Calculated properties

With derived from AMSET without the carriers' screening of phonons (r2SCAN's bands fitted to HSE06's, with spin-orbit coupling), and from the phonons' Boltzmann equation (r2SCAN), we obtain for CuBeGaSe3 (space group Cm) a dimensionless figure of merit at 600 K, optimised over electron concentration, with the phonon thermal conductivity scaled from 300 K of 0.125.
Calculations on Ca3Ga2O6(102) surface (space group I4/mmm) with r2SCAN+rVV10 yield a surface formation energy of 1.26 J/m2.
With r²SCAN, we obtain for Pd2SnSe3(10-12) surface (space group P-3m1) a surface formation energy of 0.39 J/m2.
With r2SCAN+rVV10, we obtain for Ge2SiAs3 (space group C2/m) a formation energy from the elements of -0.07 eV/atom.
Calculations on CoNiPt2 (space group P4/mmm) with Meep, on r2SCAN yield a wire grid polarizer contrast ratio at 365 nm of 26.7 dB and a wire-grid polarizer transmittance at 365 nm of 69 %.
With PBEsol, we obtain for Cr2C (dichromium carbide) (space group P-31m) (wavelength: 633, thickness: 10) a yellowness (b*) of 2, a C* value in CIELAB colour space of 2, a solar-weighted absorptance of a planar surface of 36 %, a visible light transmittance of a film 10 nm thick of 17 %, an energy width of the hyperbolic regime of 0.00 eV and a polarised reflectance contrast ΔR at 633 nm of 1 points.
With r²SCAN, we obtain for Nb5Ga(131) surface (space group Cmmm) a WF of 4.49 eV.
Calculations on MgHfO3 (magnesium hafnate) (space group R-3) with PBE0 yield a net magnetization of 0.00 μB per atom.
With r²SCAN, we obtain for Fe3GeTe2 (FGT) (space group P6_3/mmc) (remark: the magnetic order is undecided) a net magnetization of 1.18 μB per atom. In the lab, it shows a saturation moment per atom of 0.7391 μB (2 K, vibrating-sample magnetometry).
With HSE06, we obtain for GdAsO4 (space group I41/amd) (remark: the magnetic order is undecided) a net magnetization of 0.00 μB per atom.
Calculations on δ-AuSn(21-30) surface with r²SCAN yield a surface formation energy of 0.68 J/m2.
With AMSET without the carriers' screening of phonons (r2SCAN's bands fitted to HSE06's, with spin-orbit coupling), we obtain for InSe (indium monoselenide) (space group P6_3mc) (temperature: 600, bands: hse06, carriers: electrons, doping: 19) a Seebeck coefficient calculated with AMSET at 600 K and an electron concentration of 10¹⁹ cm⁻³ of -148 uV/K, an AMSET-calculated power factor (PF) at 600 K, maximised over electron concentration of 5.3 μW/(cm K²), a maximum n-type power factor along the best axis at 600 K (AMSET) of 5.7 μW/(cm K²), an AMSET n-type PF_best/PF_worst at 600 K and the optimal doping for the best axis of 1.1 and a maximum n-type thermoelectric figure of merit at 600 K for an assumed κL of 0.27.
With r²SCAN, we obtain for Ho2C2Te (space group C2/m) (temperature: 300) (remark: without scattering by electrons; metallic, and in good metals electrons carry most of the heat; the lattice part leaves out scattering by electrons, so may be too high) a maximum directional lattice thermal conductivity at 300 K from the Boltzmann transport equation with r2SCAN of 7.58 W/(m·K), an isotopically pure average lattice thermal conductivity at 300 K (r2SCAN, BTE) of 6.86 W/(m·K), a phononic thermal conductivity κph parallel to the crystallographic a axis at 300 K from the BTE at the r2SCAN level of 6.00 W/(m·K), a lattice contribution to the thermal conductivity along b at 300 K (Boltzmann transport, r2SCAN meta-GGA) of 7.58 W/(m·K) and a κph ∥ c (300 K, BTE, r2SCAN) of 6.48 W/(m·K).
With r²SCAN, we obtain for TmTaC2 (space group R-3m) a mass per unit volume of 12.20 g/cm3, an energy above the convex hull of competing phases of -75 meV per atom and a DOS at the Fermi level of 0.13 per eV per atom.
Calculations on Cd3BeTe4 (space group P-43m) (temperature: 300) with PBEsol yield a phonon contribution to the thermal conductivity along c at 300 K (Peierls–Boltzmann equation, GGA-PBEsol) of 4.62 W/(m·K).
With r²SCAN, we obtain for GdCo3B2(10-11) surface (space group P6/mmm) a surface formation energy of 2.20 J/m2.
Calculations on CaHgZn2S4 (space group I-42m) with DD-RSH-CAM with spin-orbit coupling yield a theoretical smallest vertical gap relative to the band gap Eg, both from DD-RSH-CAM of 0.00 eV.
With PBEsol, we obtain for Ca2InGe2 (space group P4/mbm) a net magnetization of 0.00 μB per atom.
With r²SCAN, we obtain for CuZr4S8 (space group P3m1) a minimum ħω_p over polarizations of 0.95 eV, a second-largest principal plasma energy ħω_p as a fraction of the largest of 1, a solar-weighted absorptance of a planar surface of 70 %, a visible light transmittance of a film 10 nm thick of 41 %, a −Re(ε)/Im(ε) at a wavelength of 633 nm of 0.00 and a R(633 nm) of 36 %.
With r²SCAN, we obtain for ScAl(BO3)2(10-14) surface (space group R-3) a surface formation energy of 0.98 J/m2.
Calculations on Zn2TlSb2 (space group I4cm) with r²SCAN yield a net magnetization of 0.00 μB per atom.
Calculations on MgMoN2 (space group P63/mmc) with Boltzmann equation in r2SCAN yield a relative coherence contribution to the lattice thermal conductivity at 300 K (BTE, r2SCAN) of 0.25 %, a κL,max/κL,min at 300 K (r2SCAN, BTE) of 2.20, a worst-direction phonon thermal conductivity kph at 300 K (Boltzmann transport, r2SCAN) of 30.50 W/(m·K), a r2SCAN Boltzmann-equation mean phonon linewidth relative to frequency at 300 K of 0.42 %, a BTE-calculated mean phonon thermal conductivity κph at 300 K using the r²SCAN functional of 55.00 W/(m·K) and a r2SCAN orientationally averaged lattice thermal conductivity κ_lat for 20 nm grains at 300 K of 13.6 W/(m·K).
With r2SCAN+rVV10, we obtain for Cs2In7Sb(112) surface (space group P-4m2) a WF of 3.18 eV.
Calculations on ZnAlSbTe (space group Pmn2_1) with HSE06 yield a theoretical Eg of 2.13 eV.